Computed values

crystal & symmetry & case & experimental value & theory & remark & result \\
\hline
trigonal Bi$_{3}$TeSe$_{2}$ & P-3m1 & -1.5% isotropic strain within the (0001) plane & - & GFN1-xTB (tight binding) & - & strain-induced change in total energy 2.415 meV atom⁻¹; mean in-plane stress (negative in compression) -0.921 GPa \\
monoclinic Zn$_{3}$MgS$_{2}$Se$_{2}$ & Pm & under +2.4% shear between [001] and [100] & - & PBE & - & mean nearest-neighbor separation 2.412 Å; minimum distance from Mg to its nearest neighbors 2.442 Å; longest Mg bond length in the first coordination shell 2.537 Å \\
tetragonal MnLa$_{2}$Ba$_{2}$O$_{6}$ & I4/mmm & - & - & PBE & - & magnetic moment per atom 0.4 μB per atom \\
tetragonal SnSiC$_{2}$ & P-4m2 & -1.5% isotropic strain within the (110) plane & - & PBE+D3 & doubtful & V/N 13 Å³/atom \\
rock-salt LaS & Fm-3m & - & - & vdW-DF-cx & - & DOS within ~0.2 eV of E$_{F}$ 0.548 states/eV per atom; mean magnitude of the group velocity on the Fermi surface 7.327 10⁵ m/s \\
monoclinic VZrSi$_{4}$ & P2/c & - & - & PBEsol & - & DOS within ~0.4 eV of E$_{F}$ 0.373 states/eV per atom \\
trigonal GaInAs$_{2}$ & P3m1 & +1.5% isotropic strain within the (11-20) plane & - & LDA & - & V/N 25 Å³/atom \\
zinc-blende gallium nitride & F-43m & - & electronic permittivity = 5.35 (zinc blende, single crystal, 300 K), refractive index = 2.5 (zincblende, at 413 nm) & PBEsol & - & average ε$_{∞}$ 5.966; zero-frequency electronic refractive index (directional average) 2.442; birefringence (n$_{e}$ − n$_{o}$) 0.000 \\
rock-salt zinc sulphide & - & - & - & PET-OMat-S (machine-learned potential) & - & ΔE relative to P63mc 322.4 meV atom⁻¹ \\
ZrN & P63/mmc & - & ZrN (Fm-3m): volume = 11.99 Å³/atom (diffraction) & PBEsol & - & V/N 12 Å³/atom \\
monoclinic CuSO$_{3}$ & P2$_{1}$/m & - & - & PBEsol+U+D3 & doubtful & average electron effective mass 0.69 m₀ \\
Mg2Zn3CdO6 & Cm & - & - & HSE06@PBE & - & calculated band-gap energy 2.9 eV \\
monoclinic PtMoTi$_{2}$Si$_{4}$ & Pm & 4 GPa & - & PBEsol & - & unit-cell edge length a 4.732 Å; lattice constant b 3.618 Å; lattice constant c 6.746 Å; mass density 7.253 g/cc; mean nearest-neighbor separation 2.457 Å; minimum distance from Si to its nearest neighbors 2.419 Å \\
hexagonal molybdenum disilicide & - & - & MoSi2 (I4/mmm): volume = 13.42 Å³/atom (diffraction) & PBE & - & V/N 14 Å³/atom \\
tetragonal ZnPtTi$_{2}$ & P4/mmm & - & - & SCAN & - & DOS within ~0.2 eV of E$_{F}$ 0.915 states/eV per atom; mean magnitude of the group velocity on the Fermi surface 3.141 10⁵ m/s \\
orthorhombic Sn$_{4}$NbSc & F222 & +1% isotropic strain within the (010) plane & - & PBEsol & - & longest Sc bond length in the first coordination shell 3.212 Å; strain perpendicular to the (010) plane -0.351 % \\
monoclinic Zn$_{2}$SrN$_{2}$ & P2/m & - & - & PET-OMat-S (machine-learned potential) & - & V/N 15 Å³/atom \\
CdPbBi2 & P-4m2 & - & - & LDA & - & V/N 28 Å³/atom \\
HfZr2N3 & Cmcm & -2% biaxial strain in the (001) plane & - & PET-OMAD-S (machine-learned potential) & - & strain-induced change in total energy 19.48 meV atom⁻¹; mean in-plane stress (negative in compression) -13.98 GPa \\
orthorhombic InB$_{7}$N$_{8}$ & Cmm2 & 2 GPa & - & HSE06@PBE & - & calculated smallest valence-to-conduction band gap at the same k-point 4.088 eV \\
CsCl-type AuZn & - & - & volume = 15.48 Å³/atom (diffraction) & PET-OMat-S (machine-learned potential) & - & V/N 16 Å³/atom \\
cubic AlRu$_{2}$Nb & Fm-3m & - & - & PW91 & - & formation enthalpy -0.6 eV per atom \\
trigonal Sn$_{3}$Ge$_{3}$Si$_{2}$ & P3m1 & - & - & LDA & - & V/N 25 Å³/atom \\
CaMnCo10 & P6/mmm & - & - & PET-OMat-S (machine-learned potential) & - & c$_{44}$ 48.54 GPa; ν$_{H}$ 0.325; longitudinal sound velocity v$_{l}$ (polycrystalline) 5.308 km/s; v$_{t}$ (polycrystal) 2.703 km/s; elastic Debye temperature θ$_{D}$ 381.9 K \\
monoclinic SnZrO$_{4}$ & C2 & +1.5% isotropic strain within the (001) plane & - & r²SCAN & - & longest Zr bond length in the first coordination shell 1.959 Å; strain perpendicular to the (001) plane -0.193 % \\
tetragonal Ge$_{2}$ZrSnO$_{6}$ & I4mm & - & - & WC & doubtful: it includes the strain energy of another functional's geometry & formation enthalpy -1.8 eV per atom \\
orthorhombic PbTiBa$_{2}$O$_{6}$ & Amm2 & - & - & PBE & doubtful: it includes the strain energy of another functional's geometry & formation enthalpy -2.4 eV per atom \\
ScTaC2 & P63/mmc & +1% biaxial strain in the (11-20) plane & - & PBE & - & strain perpendicular to the (11-20) plane -0.574 % \\
orthorhombic PZT 50/50 & Pmm2 & +0.5% isotropic strain within the (010) plane & - & HSE06 & doubtful: the step to a band edge, which was taken from another method's bands, may not hold here & calculated band-gap energy 3.6 eV \\
PbTiO3 & Amm2 & - & - & BLYP & - & calculated smallest valence-to-conduction band gap at the same k-point 2.730 eV \\
orthorhombic NbTaO$_{5}$ & Pmc2$_{1}$ & - & - & r²SCAN & - & m$_{h}$* (harmonic average over directions) 1.724 m₀ \\
hexagonal V$_{5}$HfN$_{6}$ & P-6m2 & - & - & PBEsol & - & mass density 8.105 g/cc; mean nearest-neighbor separation 2.057 Å; unit-cell edge length a 2.811 Å; lattice constant c 15.48 Å; mean distance d$_{avg}$ of the 6 nearest atoms from the V site 2.052 Å \\